When tin(IV) oxide [P2₁] is calculated with DFT-PBEsol, the volume is 22.0 Å³/atom. As measured, SnO2 (P42/mnm) has a volume of 11.91 Å³/atom (diffraction).
We ran optB88-vdW on Hg₃Zn₃Se₂S₂Te₂ [Cm] and found that its volume is 28.0 Å³/atom.
We ran SevenNet-l3i5 (machine-learned potential) on HfMoGe (hafnium molybdenum germanide) [Pnma] and found that its volume is 17.3 Å³/atom.
When ScIrGa [P-6m2] is calculated with DFT (LDA), the volume is 15.9 Å³/atom.
We ran DFT-r2SCAN on the Sc-Hf-Ti-Ir compound Sc₄HfTiIr₆ [C2/m] and found that its volume is 16.5 Å³/atom.
We ran DFT-HSE06 on Mg₂SiGeSb₄ [I-4] and found that its volume is 30.7 Å³/atom.
When Hf₄ZnGaN₂ (hafnium zinc gallium nitride) [P-6m2] is calculated with DFT-PBEsol, the volume is 15.2 Å³/atom.
When CaPd₃B (calcium palladium boride) [P4mm] is calculated with DFT-HSE06, the volume is 15.6 Å³/atom.
When Al₃P₂As [P3m1] (under 2 GPa pressure) is calculated with PET-OMat-S (machine-learned potential), the volume is 21.2 Å³/atom.
We ran DFT-PBEsol on the Ti-Ta compound TiTa₄ [R-3m] (biaxially strained by -3.6% in the (0001) plane) and found that its volume is 16.8 Å³/atom.
We ran r2SCAN+SOC on CuGaI₄ (copper gallium iodide) [I-4] (under 1 GPa pressure) and found that its volume is 34.9 Å³/atom. In experiments on CuGaI4 (I-4) at ambient pressure, the volume is 35.91 Å³/atom (diffraction).
We ran PET-OMat-S (machine-learned potential) on KYS₂ (potassium yttrium sulfide) [P-3m1] and found that its volume is 26.6 Å³/atom. When KYS2 (R-3m) is measured, the volume is 25.54 Å³/atom (293 K, diffraction).
When γ′-TaCo₃ (biaxially strained by +0.8% in the (111) plane) is calculated with EAM (force field), the volume is 12.5 Å³/atom. In experiments on unstrained TaCo3 (Pm-3m), the volume is 12.36 Å³/atom (diffraction).
We ran PET-OMAD-S (machine-learned potential) on rock-salt CaSe [Fm-3m] and found that its volume is 25.3 Å³/atom.
We ran r2SCAN+SOC on La2Ru2GeSi [P4mm] (at 4 GPa) and found that its volume is 20.8 Å³/atom.
When Sc₄PSe₃ [Pm-3m] (biaxially strained by -2% in the (111) plane) is calculated with HSE03, the volume is 19.3 Å³/atom.
When RbScF₂BrCl [I4/mmm] is calculated with r2SCAN+D3(BJ), the volume is 24.0 Å³/atom.
We ran DFT-r2SCAN on Ga5AlSb6 [P3m1] and found that its volume is 28.9 Å³/atom.
When the Mo-Rh-Al compound MoRh₂Al₃ [P4/mmm] is calculated with DFT (LDA), the volume is 13.5 Å³/atom.
When the Ta-Zr-Mo compound TaZrMo₄ [F-43m] is calculated with MS2, the volume is 17.5 Å³/atom.
When PbBrI [R-3m] (under 3 GPa pressure) is calculated with rVV10, the volume is 34.8 Å³/atom.
We ran DFT-PBEsol on L12 MnNi3 [Pm-3m] (+1.6% biaxial strain in the (001) plane) and found that its volume is 10.9 Å³/atom. As measured, unstrained MnNi3 (Pm-3m) has a volume of 11.60 Å³/atom (diffraction).
We ran DFT-PBEsol on the Li-Cu compound LiCu₃ [Pm-3m] and found that its volume is 11.4 Å³/atom.
We ran DFT-r2SCAN on CsYTe2 [P-3m1] and found that its volume is 40.2 Å³/atom.
We ran r2SCAN+D3(BJ) on MgTl₂Se₄ (magnesium thallium selenide) [R-3m] and found that its volume is 28.1 Å³/atom.
We ran DFT-PBEsol on ZrRhP [F-43m] and found that its volume is 17.3 Å³/atom.
We ran PET-MAD-S 1.6 (machine-learned potential) on Th₂NAsO [P3m1] (biaxially strained by +0.5% in the (0001) plane) and found that its volume is 19.9 Å³/atom.
When SrZn2PtGe [I4mm] is calculated with PET-OMat-S (machine-learned potential), the volume is 20.6 Å³/atom.
When ordered RbCl₀.₅Br₀.₅ [P4/mmm] is calculated with DFT-r2SCAN, the volume is 39.0 Å³/atom.
When tricalcium dibismuthide [R-3] is calculated with PET-OMat-S (machine-learned potential), the volume is 35.0 Å³/atom.
When Pb3Mg3Se5Te [P3m1] is calculated with MACE-MPA-0 (machine-learned potential), the volume is 34.4 Å³/atom.
We ran r2SCAN+SOC on indium antimony telluride [Immm] (under 0.5 GPa pressure) and found that its volume is 29.1 Å³/atom.